Compound  Space group  System  Method  Remark  Result  lab value
tetragonal Li$_2$Be$_2$CSe  P4mm  -  PBE+D3(BJ)  -  directionally averaged hole effective mass (harmonic mean) 0.706 m₀; VRH shear modulus G 55.32 GPa; Young's modulus (Voigt–Reuss–Hill average) 136.5 GPa; elastic constant C$_{11}$ 234.7 GPa; elastic constant C$_{12}$ 15.46 GPa  -
rhombohedral HfTi$_3$C$_3$N  R3m  -0.5% equibiaxial strain in (0001)  DFT (PBEsol)  -  out-of-plane strain normal to (0001) 0.259 %  -
2H-BaMnO$_3$  P6$_3$/mmc  +0.75% equibiaxial strain in (0001)  MACE-MPA-0 (machine-learned potential)  -  cell volume per atom 14.6 Å3/atom  unstrained BaMnO3 (P63/mmc): volume 13.54 Å³/atom (diffraction)
cubic NaH  Fm$\bar{3}$m  -  PBE+D3(BJ)  -  cell volume per atom 13.3 Å3/atom  volume 14.53 Å³/atom (diffraction)
orthorhombic MgZn$_3$O$_4$  Amm2  -3.6% strain along [010], no Poisson relaxation  HSE06@PBE  -  theoretical E$_g$ 3.05 eV  Mg0.25Zn0.75O (alloy, wurtzite, P63mc): band gap 3.8 eV (film, 300 K, optical absorption)
rhombohedral Cs$_4$HgP$_2$  R$\bar{3}$m  -  DFT (r2SCAN)  -  directionally averaged hole effective mass (harmonic mean) 1.151 m₀  -
SnSi5C6  Pm  +1.5% biaxial strain in the (001) plane  GFN1-xTB (tight binding)  -  theoretical E$_g$ 1.76 eV  -
hexagonal SiGe  P6$_3$/mmc  -  DFT (PBE)  without LO-TO splitting  ω$_{max}$(Γ) 253 cm⁻¹  Si0.5Ge0.5 (diamond-type random alloy, Fd-3m): highest zone-centre phonon 490 cm⁻¹ (film, 300 K, Raman scattering)
hcp La  -  -  TPSS  -  cell volume per atom 36.3 Å3/atom  La (Fm-3m): volume 37.03 Å³/atom (diffraction)
cubic Sr$_2$FeOsO$_6$  Fm$\bar{3}$m  +3% equibiaxial strain in (111)  PET-OMat-S (machine-learned potential)  -  cell volume per atom 13.0 Å3/atom  -
trigonal Mg$_3$SbBi  P3m1  -  MACE-MPA-0 (machine-learned potential)  without LO-TO splitting  ω$_{max}$(Γ) 220 cm⁻¹  -
SnSSe  -  2D form, uniaxial strain of +1.2% parallel to the shortest primitive vector  MACE-MPA-0+D3(BJ) (machine-learned potential)  -  energy difference ΔE with respect to the unstrained lattice 1.025 meV/atom; uniaxial stress (tension positive) 0.668 N/m  -